Computed values

AgGa4 (Ccce) | r2SCAN | volume: 18.5 A^3/atom
Al2Te3 (#164) | PBE+D3(BJ) | volume: 26.6 A^3/atom
Li2MgPb (P63/mmc) | PBEsol | enthalpy of formation: -0.26 eV/atom
RhCoAl4 (P4/mmm) | MACE-MPA-0 (machine-learned potential) | VRH shear modulus G: 67.76 GPa | polycrystalline Young's modulus (Hill): 173.7 GPa | c11: 249.9 GPa | c12: 53.17 GPa | c13: 72.24 GPa | c33: 307.8 GPa
cubic VN | PET-OMat-S (machine-learned potential) | volume: 8.8 A^3/atom [experimental value: volume = 8.82 Å³/atom (293 K, diffraction)]
Ta3CN2 (#25), -2.4% uniaxial strain parallel to [100] | PET-OMAD-S (machine-learned potential) | volume: 11.3 A^3/atom
Mg3CdZn2O6 (P3m1) | MACE-MPA-0 (machine-learned potential) | c44: 32.51 GPa
GeSi8C (#44) | PBEsol (remark: doubtful: it includes the strain energy of another functional's geometry) | enthalpy of formation: 0.18 eV/atom
ReMoS2Se2 (#6), +1.2% (001) biaxial strain | PBE+D3(BJ) | theoretical VBM–CBM gap: 0.00 eV
Cd6Se5Te (#8) | PBEsol | volume: 29.2 A^3/atom
InZr2C MAX phase | MACE-MPA-0 (machine-learned potential) | volume: 18.4 A^3/atom
beta′-RuTa, -2% (001) biaxial strain | r2SCAN | near-Fermi-level density of states (DOS, window half-width ≈ 0.2 eV): 0.981 states/eV per atom | mean magnitude of the group velocity on the Fermi surface: 5.195 10⁵ m/s